Task: estimate the GGA-PBEsol result for Hg4ZnSeTe4 (Cm).
Answer: lowest optical phonon at the zone centre (negative if imaginary) 20.53 cm⁻¹

Task: estimate the GGA-PBEsol result for WTi₂Zr (P4/mmm) (remark: doubtful: two programs disagree under PBEsol).
Answer: refractive index at 589 nm 2.998

Task: estimate the HSE result for BaSiO3 (P212121) (at 3 GPa).
Answer: calculated band gap 6.55 eV

Task: estimate the optB88-vdW result for SrBaAs (I4/mmm) (remark: doubtful: it includes the strain energy of another functional's geometry).
Answer: formation energy -0.94 eV per atom

Task: estimate the GGA-PBEsol result for Fe₅Ge (P3̄m1).
Answer: formation energy -0.11 eV per atom

Q: What does MS-PBEl give for Sc₄CaSrO₈ (Amm2)?
A: The mean electron effective mass is 0.82 electron masses.

Q: What does MS0 give for TaN (P6₃/mmc) (at 1.5 GPa)?
A: The calculated band gap is 0.00 eV.
Experiment gives TaN (ε, hexagonal B35) at ambient pressure a band gap of 0 eV (a metal, no gap).

Task: estimate the SevenNet-0 (machine-learned potential) result for SnAu₅Sb (P4/mmm) (remark: without LO-TO splitting).
Answer: highest zone-center phonon frequency 106 cm⁻¹

Q: What does B1WC give for MnK₂CsSe₄ (I4̄2m) (spins parallel)?
A: The largest spin moment on one atom is 2.421 μB.

Q: What does r²SCAN give for In₂Ni₃PtZr₂ (P4̄m2)?
A: The density of states within about 0.2 eV of the Fermi level is 0.697 states/eV per atom.

Q: What does r²SCAN give for Tl₂SrP₂ (P6₃/mmc)?
A: The formation energy is -0.47 eV per atom.

Q: What does GGA-PBEsol give for Sn₂Ta (P6₄22)?
A: The bulk modulus is 129 GPa.

Task: estimate the GGA-PBEsol result for TiNbGe2Si2 (C2).
Answer: density of states within about 0.2 eV of the Fermi level 0.285 states/eV per atom

Task: estimate the HSE result for NiRh7Pd2 (C2).
Answer: net magnetic moment 1.14 μB per atom

Q: What does r2SCAN+D3(BJ) give for C₈H₈N₂O₂ (C2/c) (at 4.5 GPa) (remark: doubtful)?
A: The hole mass (harmonic mean over directions) is 2.267 m_e.

Q: What does HISS give for InAlGa₄N₆ (Cmmm) (+1.6% uniaxial strain along [001])?
A: The calculated smallest direct gap is 3.533 eV, the energy relative to the unstrained cell is 1.925 meV/atom and the uniaxial stress, positive in tension is 3.921 GPa.

Q: What does PBEsol+DMFT give for RuSr₃S₆ (R3̄c)?
A: The largest lasting moment of a d shell in the paramagnet is 0.385 μB, the largest instantaneous moment of a d shell is 1.603 μB and the mass enhancement of the quasiparticles is 1.198.

Q: What does GGA-PBEsol give for Ti6AlGa2N3 (C2/m)?
A: The elastic Debye temperature is 626.4 K.

Task: estimate the HSE result for CoNi2Sb8 (P-1).
Answer: density of states within about 0.4 eV of the Fermi level 0.359 states/eV per atom

Task: estimate the LDA result for β-MoGe₂ (I4/mmm).
Answer: volume 14.5 Å³ per atom
Experimentally, MoGe2 (Pnma) has a volume of 15.65 Å³/atom (diffraction).

Task: estimate the LDA result for InNiCoSb (Pmma) (remark: doubtful; without LO-TO splitting).
Answer: highest zone-center phonon frequency 268 cm⁻¹

Task: estimate the HSE result for Sn₄Ta₂Sc (I4/mmm).
Answer: formation energy 0.07 eV per atom

Q: What does SCAN give for ordered HfSe₁.₈Te₀.₂ (P3m1) (+2% biaxial strain in the (0001) plane) (remark: doubtful: the gap is so narrow that the bands may be crossed or inverted)?
A: The calculated band gap is 0.02 eV.

Task: estimate the TASK result for CsIF₆ (R3̄m).
Answer: onset of strong absorption (10 per μm) 5.069 eV, reflectance at 589 nm 4.424 %, refractive index at 589 nm 1.533, extinction coefficient at 589 nm 0.000, refractive index at 193 nm 1.088 and extinction coefficient at 193 nm 0.000

Q: What does PET-OMat-S+D3(BJ) (machine-learned potential) give for Li₂SiSe₃ (Cc) (remark: without LO-TO splitting)?
A: The highest zone-center phonon frequency is 472 cm⁻¹.

Task: estimate the GGA-PBEsol result for NbZr₂Hf₂N₅ (R3̄m) (on the lattice of Hf2Ti2NbN5) (remark: doubtful).
Answer: density of states within about 0.2 eV of the Fermi level 0.329 states/eV per atom

Q: What does r²SCAN give for CsAsCl6 (F-43m) (remark: doubtful)?
A: The hole mass (harmonic mean over directions) is 2.550 m_e.

Task: estimate the OFR2 result for SnNi2AuIn2 (Cmmm) (remark: doubtful: it includes the strain energy of another functional's geometry).
Answer: formation energy -0.18 eV per atom

Q: What does rSCAN give for CrAs₂ (Pnnm) (remark: not the ground state)?
A: The net magnetic moment is 0.96 μB per atom.

Task: estimate the GGA-PBEsol result for CuLuBaTe₃ (Cmcm).
Answer: hole mass (harmonic mean over directions) 0.273 m_e and median energy of the optical transitions 3.698 eV

Task: estimate the PET-OMat-S (machine-learned potential) result for Mo₂V₃ (R3̄m) (+1.5% uniaxial strain along [11-20]).
Answer: volume 14.4 Å³ per atom

Q: What does PBEsol+DMFT give for D022 NbAl3 (I4/mmm)?
A: The largest lasting moment of a d shell in the paramagnet is 0.000 μB, the largest instantaneous moment of a d shell is 1.700 μB and the mass enhancement of the quasiparticles is 1.084.